| Crystal | Space group | Case | Functional | Remark | Result | lab value |
|---|---|---|---|---|---|---|
| Ga4 In1 Ir1 Y1 | P4/mmm | - | SG4 | - | density of electronic states g(E) within roughly 0.2 eV on either side of the Fermi level 0.287 states/eV per atom | - |
| rocksalt NiO | - | +1.6% biaxial strain in the (001) plane | revTPSS | not the ground state | density of electronic states g(E) within roughly 0.2 eV on either side of the Fermi level 0.186 states/eV per atom; average Fermi velocity 2.293 10⁵ m/s; spin polarization near the Fermi level 29.02 %; maximum local spin moment 1.634 Bohr magnetons; energy difference ΔE with respect to the unstrained lattice 5.228 meV atom⁻¹; mean in-plane stress σ∥ (positive = tensile) 5.934 GPa | unstrained NiO (rocksalt (cubic), antiferromagnetic, Fm-3m): ordered moment 1.77 μB (for Ni) |
| Hf1 S6 Ta1 V1 | R3 | on the lattice of VHfTaSe6 | rev-vdW-DF2 | - | density of electronic states g(E) within roughly 0.2 eV on either side of the Fermi level 0.546 states/eV per atom; spin polarization near the Fermi level 97.93 %; maximum local spin moment 1.614 Bohr magnetons | - |
| TiO | P-62m | - | DFT-LDA | - | density of electronic states g(E) within roughly 0.2 eV on either side of the Fermi level 0.154 states/eV per atom | - |
| In2 Zr3 | R-3m | on the lattice of Ti3In2 | r2SCAN-L | - | density of electronic states g(E) within roughly 0.2 eV on either side of the Fermi level 0.865 states/eV per atom | - |
| CrMnPt4Al2 | P4/mmm | - | WC | not the ground state | density of electronic states g(E) within roughly 0.2 eV on either side of the Fermi level 0.627 states/eV per atom; spin polarization near the Fermi level 53.99 %; maximum local spin moment 3.493 Bohr magnetons; magnetocrystalline anisotropy energy (positive for an easy axis) -0.099 meV atom⁻¹; MCA energy density (+ easy axis, − easy plane) -1.110 MJ/m³; orbital moment m_orb of the most strongly magnetic element 0.079 Bohr magnetons | - |
| TiNi2Zn3 | P4/mmm | - | HISS | - | density of electronic states g(E) within roughly 0.2 eV on either side of the Fermi level 0.446 states/eV per atom | - |
| ZrNbCoSi2 | I-4m2 | - | HSE06 hybrid DFT | - | density of electronic states g(E) within roughly 0.2 eV on either side of the Fermi level 0.326 states/eV per atom; spin polarization near the Fermi level 16.20 %; maximum local spin moment 1.884 Bohr magnetons | - |